Simulation summary

Calculations on InTh5Te4 [P2/m] (no spin) with r2SCAN+rVV10 yield a volume of 28.6 Å³/atom. With r2SCAN+rVV10, we obtain for the (114) surface plane of tetragonal KBiWMoO8 [I-4, No. 82] a surface energy of 0.52 J/m2. Calculations on orthorhombic ScCoSi2 [Cmcm, No. 63] with r²SCAN yield a bulk modulus of 154 GPa. Calculations on the (11-21) surface plane of trigonal Ga4Sb3As [P3m1, No. 156] with r2SCAN+rVV10 yield a surface energy of 0.73 J/m2. With r²SCAN, we obtain for ScTiN2 [P63/mmc] a volume of 10.4 Å³/atom. Calculations on ZnGaSbTe [Pmn21] with G0W0@r2SCAN (with r2SCAN's spin-orbit coupling added) yield a theoretical least direct gap by G0W0 with spin-orbit coupling of 1.35 eV and a theoretical excess of the least direct gap over the band gap by G0W0 with spin-orbit coupling of 0.00 eV. With r2SCAN+rVV10, we obtain for the (101) surface plane of orthorhombic Sr3As4 [Fdd2, No. 43] a surface energy of 0.70 J/m2. Calculations on rhombohedral Co5Ga4Ge [R-3m, No. 166] with r²SCAN yield a formation energy of -0.14 eV/atom. With GGA-PBEsol, we obtain for Ni2AlSn2 [P-3m1] a density of 7.69 g/cm³, an energy above competing phases of 151 meV/atom and a states at Fermi level of 0.60 per eV per atom. With r2SCAN+rVV10, we obtain for rhombohedral Sc5N4 [R-3m, No. 166] a density of 4.04 g/cm³, an energy above competing phases of 16 meV/atom, a cohesive energy of 6.48 eV/atom and a states at Fermi level of 0.29 per eV per atom. Calculations on rhombohedral V14N15 [R-3m, No. 166] with r²SCAN yield a density of 6.23 g/cm³, a cohesive energy of 5.98 eV/atom and a states at Fermi level of 0.246 per eV per atom. With r2SCAN+U+rVV10, we obtain for triclinic FeAsO4 [P-1, No. 2] a theoretical band gap of 2.92 eV. Calculations on a H interstitial (H_i) in cubic Co3NiSi8 [Pm-3m, No. 221] with LDA yield a binding energy of one added H atom of -0.68 eV, a volume that one added H atom takes up of 2.5 Å³ and a change of the cell's net moment with one H atom added of 0.00 μB. Calculations on Lu2Si2O7 [C2/m] with an estimate of Ce³⁺'s light (PBEsol ΔSCF and a learned potential's force constants) yield an estimated Stokes shift of Ce³⁺ of 0.12 eV and an estimated width of each of Ce³⁺'s two emission bands at 300 K of 151 meV. With r2SCAN+U, we obtain for monoclinic KNaBaCu4O8 [P21/m, No. 11] a bulk modulus of 57 GPa. Calculations on Bi2MoO5Cl2 [C2/m] with r2SCAN+D4 yield a formation energy of -1.66 eV/atom.